Computed values

DFT (r2SCAN) gives Rb2MgI4 (I4/mmm) a volume of 44.1 Å³/atom. DFT-LDA predicts that full-Heusler VRu₂Si (at 2.5 GPa) (remark: not the ground state) has a density of states within about 0.2 eV of the Fermi level of 1.036 states/eV per atom, a mean Fermi velocity of 1.902 10⁵ m/s, a spin polarisation near the Fermi level of 42.51 % and a largest spin moment on one atom of 0.547 μB. DFT (r2SCAN) gives monoclinic Sr₃Al₂P₄ (#15) a mean distance from P to its 2 nearest neighbours of 2.407 Å. HSE06+D3(BJ) predicts that MgAcSiBr (R-3m) (remark: without LO-TO splitting) has a highest zone-center phonon frequency of 342 cm-1. WC gives orthorhombic Hf₂N₂Se (#71) (remark: doubtful: it includes the strain energy of another functional's geometry) a formation energy of -1.66 eV/atom. DFT (r2SCAN) predicts that monoclinic Fr₂K₂BrCl₃ (#6) has a highest zone-centre vibration of the computed cell of 137.6 cm⁻¹ and an energy of mixing from FrKCl2 and FrKBr2 in the R-3m structure of 3.449 meV/atom. DFT (r2SCAN) gives WC-type zirconium monosulfide (#187) (+2% biaxial strain in the (10-10) plane) a computed band gap of 0.00 eV. Experiment gives unstrained ZrS (NaCl type, Fm-3m) a band gap of 0 eV (a metal, no gap). DFT (r2SCAN) gives rhombohedral MgZn₂Sc₂O₆ (#160) (on the lattice of MgZn2In2O6) a lowest optical phonon at the zone centre (negative if imaginary) of 74.17 cm⁻¹, a mean electronic relative permittivity of 3.880, a long-wavelength refractive index (mean over directions) of 1.970 and a birefringence (extraordinary less ordinary index) of -0.046. SevenNet-0 (machine-learned potential) gives cubic Cd₄In₆O₁₂Te (#217) a bulk modulus of 70 GPa. hybrid DFT (HSE06) predicts that triclinic Y₅ScWO₁₂ (#1) has a volume of 13.1 Å³/atom. DFT (r2SCAN) predicts that Ruddlesden-Popper Ba2SnO4 (I4/mmm) (-1% uniaxial strain along [110]) has a static dielectric constant of 17.0. HSE06+D3(BJ) predicts that trigonal ZrSn₂S₃Se₃ (#156) has a computed smallest direct gap of 1.500 eV, a hole mass (harmonic mean over directions) of 0.545 m_e, a shear modulus (Hill average) of 26.69 GPa, a Young's modulus (Hill average) of 66.14 GPa, an elastic constant C11 of 135.2 GPa and an elastic constant C12 of 32.42 GPa. DFT (r2SCAN) gives cubic zinc peroxide (+3% biaxial strain in the (001) plane, other dimensions held) a computed band gap of 2.69 eV. Experimentally, ZnO2 (Pa-3) has a band gap of 4.6 eV (nanostructure, optical absorption). DFT (PBEsol) gives rhombohedral BiAlF₆ (#148) a mean electron effective mass of 0.97 m_e. DFT (PBEsol) predicts that rhombohedral cesium hexafluoroosmate(V) (#148) (remark: without LO-TO splitting) has a highest zone-center phonon frequency of 663 cm-1. PET-MAD-S 1.6 (machine-learned potential) gives monoclinic HfNb₅ (#12) a formation energy of 0.01 eV/atom. M06-SX gives rhombohedral YSc₂AlN₄ (#166) (+0.8% biaxial strain in the (10-10) plane) a computed band gap of 1.45 eV. DFT (r2SCAN) predicts that hexagonal Ta₂Al (#189) has a density of states within about 0.2 eV of the Fermi level of 0.921 states/eV per atom. DFT (r2SCAN) predicts that Sr4SbTe2Cl (I4/mmm) (+2.4% biaxial strain in the (100) plane) has a volume of 37.9 Å³/atom. vdW-DF3-opt1 gives hexagonal HfTa₂ (#187) a density of states within about 0.2 eV of the Fermi level of 1.136 states/eV per atom and a mean Fermi velocity of 3.606 10⁵ m/s. DFT (PBEsol) gives tetragonal Ag₄SnSb (#99) a resistivity times mean free path, ρλ (in the basal plane) of 12.00 10⁻¹⁶ Ω m², a resistivity times mean free path, ρλ (along c) of 19.83 10⁻¹⁶ Ω m², a Poisson's ratio (Hill average) of 0.421, a longitudinal speed of sound in a polycrystal of 3.397 km/s, a transverse speed of sound in a polycrystal of 1.256 km/s and an elastic Debye temperature of 156.3 K. PET-OMAD-S (machine-learned potential) predicts that Ag6In (C2/m) has a volume of 17.2 Å³/atom. hybrid DFT (HSE06) gives rhombohedral SrCa₃Pb₆Ga₂ (#160) (on the lattice of SrCa3Mg6Ga2) a computed band gap of 0.00 eV. DFT (PBEsol) predicts that CuAgIn2Se2Te2 (P1) has a lowest optical phonon at the zone centre (negative if imaginary) of 40.09 cm⁻¹.